Simulation summary

Formula, Symmetry, Case, Theory, Remark, Result, expt.
La5Pb3, P63/mcm, "Al substituting for Pb, 1 in 12", DFT-r2SCAN, -, density of states within about 0.4 eV of the Fermi energy 0.891 states/eV per atom, -
Hf2Al, I4/mcm, -, PET-OMat-S (machine-learned potential), -, volume 20.4 Å³ per atom, -
In2Ga4As5Sb, Cm, -, MACE-MPA-0 (machine-learned potential), -, bulk modulus B 52 GPa, -
TaNbC2, P4/mmm, -, DFT-PBEsol, -, ΔHf -0.66 eV atom⁻¹, -
silver copper sulfide, Pnma, -, PET-OMAD-S (machine-learned potential), -, volume 16.8 Å³ per atom, "AgCuS (Pmc21): volume = 17.63 Å³/atom (120 K, diffraction)"
ε-FeSi-type nickel monosilicide, -, "(001) slab, t_film = 8.9 Å", DFT-r2SCAN, doubtful: it includes the strain energy of another functional's geometry, γ_surf 0.92 J m⁻², -
ordered In0.5Ga0.5Se, Cm, "two-dimensional structure, 1-layer-thick film", PBE+D3(BJ), -, ΔHf -0.45 eV atom⁻¹, -
ordered In0.25Ga0.25Al0.5P, Pm, -, DFT (LDA), doubtful: it includes the strain energy of another functional's geometry, ΔHf -0.43 eV atom⁻¹, -
Pd3P, -, "slab model of the (010) surface, ~7 Å thick, outermost Pd replaced by Pt", DFT-PBEsol, -, average distance from each atom to its closest neighbor 2.242 Å; thickness between the outermost atoms 5.488 Å; nearest-neighbour separation between a substitutional atom and the host film 2.231 Å, -
cubic perovskite strontium titanate, -, "Sn replacing Ti (SnTi), on 1 of 8 sublattice sites", DFT-PBE, -, a 3.963 Å; mean dopant-site bond length (CN = 6) 2.039 Å; atomic volume change ΔΩ/Ω0 1.703 %, -
In3Al3Sb5P, Cm, -, DFT-HSE06, -, calculated electronic band gap 1.40 eV, -
V2RhCoGe2, Pmn21, "(100) slab, t_film = 3.7 Å", DFT-r2SCAN, -, density of states within about 0.2 eV of the Fermi energy 1.039 states/eV per atom, -
AlBN2, Cm, "neutral vacancy on the B sublattice (VB), 32 atoms/cell", rev-vdW-DF2, -, net magnetic moment of the simulation cell (spin only) 3 μ_B; largest local spin magnetic moment μ_spin 0.613 μ_B, -
cubic scandium nitride, -, "neutral vacancy on the Sc sublattice (VSc), 32 atoms/cell", DFT-PBEsol, -, mean outward displacement of first-shell atoms from the defect site 0.124 Å; largest atomic shift in the host crystal 0.124 Å, -
AuAg2, P-3m1, -, revPBE, -, volume 18.6 Å³ per atom, -
barium tetrafluorostannate, P4/nmm, -, PBEsol+D3, -, calculated electronic band gap 3.33 eV, -
ScGe2SbS5, P3m1, "sheet, 1 layer", rev-vdW-DF2, -, average distance from each atom to its closest neighbor 2.639 Å; thickness between the outermost atoms 12.48 Å; a 3.814 Å, -
CoPtCu, P3m1, "(11-20) slab, t_film = 5.3 Å", DFT-PBEsol, -, calculated electronic band gap 0.00 eV, -
ordered In0.5Al0.5Sb, P-4m2, "Si replacing Al (SiAl), doped at 1 in 8, biaxially strained by -2.25% in the (001) plane", DFT-PBEsol, -, a 4.372 Å; unit cell dimension c 6.546 Å; mean dopant-site bond length (CN = 4) 2.624 Å; atomic volume change ΔΩ/Ω0 0.748 %, -
β-NaS, P63/mmc, "neutral S-on-Na antisite (site 2 of 2), 32-atom cell, Na-rich", PBE+D3(BJ), doubtful: it includes the strain energy of another functional's geometry, formation enthalpy 4.77 eV, -
hexagonal gallium telluride, P63/mmc, "two-dimensional structure, 1-layer-thick film", DFT-r2SCAN, -, IP 5.53 eV, GaTe (C2/m): ionisation energy = 4.95 eV
alpha-SnS, Pnma, "(110) surface, 9.5 Å film", HSEsol, -, calculated electronic band gap 1.38 eV, "bulk SnS (Pnma): band gap = 1.01 eV (powder, diffuse reflectance spectroscopy)"
SrAg2Si2, I4/mmm, "(100) slab, t_film = 8.8 Å", DFT-PBE, -, average distance from each atom to its closest neighbor 2.623 Å; geometric slab thickness excluding atomic radii 6.748 Å; shortest interatomic distance d_min 2.302 Å, -
NiCu, C2/m, "(100) slab, t_film = 4.0 Å", revPBE, -, magnetization M 0.12 μB/atom, -
ordered CdS0.25Te0.75, Pm, -, r²SCAN+D4, -, calculated electronic band gap 0.88 eV, -
RuCoAl12, Amm2, "neutral vacancy on the Al sublattice (VAl) (next to 10 Al and 1 Ru), 28 atoms/cell", DFT-PBE, -, density of states within about 0.4 eV of the Fermi energy 0.308 states/eV per atom, -
HfNb2Mo3N6, P-6m2, -, TPSS, -, density of states within about 0.4 eV of the Fermi energy 0.470 states/eV per atom, -
Cu2Al3, Immm, "(001) slab, t_film = 6.9 Å", DFT (LDA), doubtful: it includes the strain energy of another functional's geometry, γ_surf 1.08 J m⁻², -
AgCrTe2, P-3m1, "(11-20) surface, 8.3 Å film", DFT-HSE06, doubtful: this k-mesh is coarse for a metal, work function Φ 5.10 eV, -
ZrNiSi2, Pmn21, "(100) slab, t_film = 5.8 Å", DFT-PBE, -, work function Φ 4.14 eV, -
ordered Hf0.5Zr0.5O2, P21/m, "(010) slab, t_film = 3.6 Å", DFT (LDA), -, calculated minimum direct energy gap 3.680 eV, -
TiNbCo6, P4/mmm, -, DFT-PBEsol, -, density of states within about 0.4 eV of the Fermi energy 1.194 states/eV per atom, -